Task: estimate the PBE+D3(BJ) result for TiSnS3Se (P3m1) (+1.6% biaxial strain in the (0001) plane).
Answer: volume 21.6 Å³ per atom

Q: What does vdW-DF-cx give for NiNa2O2 (P-3m1)?
A: The volume is 13.9 Å³ per atom.
As measured, NiNa2O2 (Cmc21) has a volume of 11.84 Å³/atom (diffraction).